DFT results

crystal, space group, system, method, remark, result, measured
indium gallium aluminum oxide (In2GaAlO6), "R3, #146", -, LDA, doubtful: it includes the strain energy of another functional's geometry, formation energy -2.24 eV/atom, -
chromium vanadium selenide (CrVSe4), "Imma, #74", at 0.5 GPa, PBE, -, lattice constant a 6.855 Å; lattice constant b 7.303 Å; lattice constant c 9.960 Å; density 5.579 g/cm³; mean distance to the nearest neighbour 2.497 Å; shortest distance from Se to its first shell of neighbours 2.493 Å, -
hafnium titanium carbide (Hf2TiC3), "P-3m1, #164", +0.75% biaxial strain in the (0001) plane, PET-OMAD-S (machine-learned potential), -, volume 11.6 Å³/atom, -
wurtzite GaN, P63mc, -, PBE, -, volume 11.8 Å³/atom, volume 11.52 Å³/atom (diffraction)
InGaS2, -, sheet, LDA, without LO-TO splitting, highest zone-center phonon frequency 335 cm-1, -
CdIn2SiO6, P-6m2, -, MACE-MPA-0 (machine-learned potential), without LO-TO splitting, highest zone-center phonon frequency 1007 cm-1, -
TaWCN, Pmm2, -, r2SCAN, doubtful: it includes the strain energy of another functional's geometry, formation energy -0.67 eV/atom, -
MgCdZn2O4, Pmm2, -, r2SCAN, -, calculated smallest direct gap 1.260 eV, -
PbCdTe2, Imma, -, PBE, doubtful: it includes the strain energy of another functional's geometry, energy relative to the R-3m order 10.50 meV/atom, -
Hf1 O8 Si1 Zr2, "P-4m2, #115", -, PBE, -, mean electron effective mass 0.41 m_e, -
CdInGaO4, Imma, -1.5% biaxial strain in the (100) plane, SevenNet-0 (machine-learned potential), -, volume 13.0 Å³/atom, -
Al1 As2 Ga5 P4, "P3m1, #156", +1.6% uniaxial strain along [11-20], GFN1-xTB (tight binding), -, "energy relative to the unstrained cell 1.147 meV/atom; uniaxial stress, positive in tension 1.013 GPa", -
Ag-Cu-Al compound AgCuAl3, "P2/m, #10", +1% uniaxial strain along [100], LDA, -, calculated band gap 0.00 eV, -
Ta-Mo-W-Al compound TaMo2W4Al, "P4/mmm, #123", -, LDA (VWN), -, density of states within about 0.2 eV of the Fermi level 0.768 states/eV per atom, -
zirconium vanadium silicide (ZrVSi2), "R-3m, #166", -, PBE, -, density 4.908 g/cm³; mean distance to the nearest neighbour 2.519 Å; lattice constant a 3.800 Å; lattice constant c 16.10 Å; mean distance from the V site to its 6 nearest neighbours 2.459 Å, -
Mn-Pt-Pd compound Mn2PtPd, "Pmmm, #47", -, LDA (VWN), -, density of states within about 0.4 eV of the Fermi level 0.575 states/eV per atom; largest spin moment on one atom 3.556 μB, "Mn2PtPd (alloy, P4/mmm): ordered moment 4.09 μB (for Mn, 296 K, neutron powder diffraction)"